With PBEsol, we obtain for Al2GaSb3 (space group No. 119) a volume per atom of 29.1 Å³/atom.

With PBE, we obtain for LaBiAl2O6 (space group R32) (+1.5% biaxial strain in the (0001) plane) a volume per atom of 11.4 Å³/atom.

Calculations on Cu2AlGaO4 (space group Imm2) with r2SCAN yield a volume per atom of 10.4 Å³/atom.

Calculations on HfNb3O8 (space group C2/m) with PBE yield a volume per atom of 12.2 Å³/atom.

Calculations on BST50 (BaSrTi2O6) (space group No. 6) with PET-OMAD-S (machine-learned potential) yield a volume per atom of 12.3 Å³/atom.

With PBE, we obtain for zinc telluride (ZnTe) a volume per atom of 29.5 Å³/atom. As measured, ZnTe (F-43m) has a volume of 28.22 Å³/atom (diffraction).

Calculations on MnAg3 (space group Pmm2) with PET-OMat-S (machine-learned potential) yield a volume per atom of 17.3 Å³/atom.

With PBE, we obtain for GeSi2O6 (space group No. 21) ((001) plane strained biaxially by -0.8%) a volume per atom of 14.8 Å³/atom.